Computed values

[HSE06] Ga2Al4AsSb5 (P3m1): calculated smallest direct gap = 0.904 eV, mh* (harmonic average over directions) = 0.167 m_e
[r²SCAN+D3(BJ)] C8H10N2O6 (No. 1), pressure: 4.5 GPa: calculated smallest direct gap = 2.509 eV
[HSE06] YZn2SbO6 (No. 146): calculated smallest direct gap = 4.169 eV
[HSE06] RbSeO2F (P21/m), -0.8% biaxial strain in the (001) plane: calculated smallest direct gap = 5.207 eV, mh* (harmonic average over directions) = 3.586 m_e, E_strain = 0.563 meV per atom, average in-plane stress (tensile positive) = -0.346 GPa
[HISS] cubic Hf3N4 (I-43d), -1.2% uniaxial strain along [111]: calculated smallest direct gap = 2.435 eV, mh* (harmonic average over directions) = 0.485 m_e, E_strain = 1.557 meV per atom, uniaxial normal stress (compression negative) = -3.946 GPa; vs lab value: unstrained Hf3N4 (I-43d): band gap = 1.8 eV (at an unstated temperature, by x-ray absorption and emission)
[LDA (VWN)] silicon tetrachloride (No. 217), pressure: 0.5 GPa: calculated smallest direct gap = 5.733 eV
[HSE06@PBE] ordered In0.75Al0.25N (No. 8): calculated smallest direct gap = 1.332 eV
[HSE06] C13H11Br2N2Sb (No. 8), (001) in-plane biaxial strain of -0.8%: calculated smallest direct gap = 3.002 eV, E_strain = 0.042 meV per atom, average in-plane stress (tensile positive) = -0.038 GPa
[HSE06] α-boron, -1.6% [11-20] uniaxial strain: calculated smallest direct gap = 2.314 eV, mh* (harmonic average over directions) = 0.266 m_e, E_strain = 2.866 meV per atom, uniaxial normal stress (compression negative) = -8.059 GPa; vs lab value: B (amorphous): smallest direct gap = 1.38 eV (film, from spectral dependence of imaginary permittivity, optical constants); unstrained B (β-rhombohedral, R-3m): hole mass = 1.8 m_e
[PBEsol] C4H7I2NTe2 (No. 9), +1.2% [001] uniaxial strain: calculated smallest direct gap = 1.719 eV
[HSE06] M'-yttrium tantalate, strained +3.6% in shear between [100] and [010]: calculated smallest direct gap = 6.113 eV, E_strain = 3.659 meV per atom, shear stress component = 2.643 GPa; vs lab value: unstrained YTaO4 (C2/c): optical gap = 5.0 eV (single crystal, absorption edge from Tauc plots of polarized transmittance)
[DD-r²SCANH] C56H62Ge2 (No. 2): calculated smallest direct gap = 2.697 eV
[PBE0] TiGeO4 (No. 65): calculated smallest direct gap = 3.510 eV
[HSE06] In2P2SnO8 (No. 147): calculated smallest direct gap = 3.849 eV
[WC] Zn2MoO4 (No. 15), +2.4% [010] uniaxial strain: calculated smallest direct gap = 0.679 eV
[rMGGAC] ordered GaTe0.5S0.5 (No. 160): calculated smallest direct gap = 1.844 eV
[B1WC] SrAg2Te2 (C2/c): calculated smallest direct gap = 1.800 eV
[HSE06] PbZnSSe (No. 186), using the HgZnSSe cell parameters: calculated smallest direct gap = 1.202 eV
[GW (G0W0 from HSE06)] Al2SeSCl2 (No. 6), +1.2% [010] uniaxial strain: calculated smallest direct gap = 5.951 eV, median of the energy distribution of optical transitions = 10.09 eV
[GW (G0W0 from PBE)] 1T-hafnium diselenide (No. 164): calculated smallest direct gap = 2.441 eV; vs lab value: smallest direct gap = 2.02 eV (1T, reflectivity)
[HSE06] In2Ga5P7 (R3m), +1.5% uniaxial strain along [0001]: calculated smallest direct gap = 1.719 eV
[HSE06+D3] AlGaS2Se (No. 36): calculated smallest direct gap = 3.426 eV, mh* (harmonic average over directions) = 0.942 m_e
[r²SCANh] xenon dichloride (No. 139): calculated smallest direct gap = 4.345 eV
[r²SCAN+D3(BJ)] SbS2 (No. 12), (001) in-plane biaxial strain of +3%: calculated smallest direct gap = 1.293 eV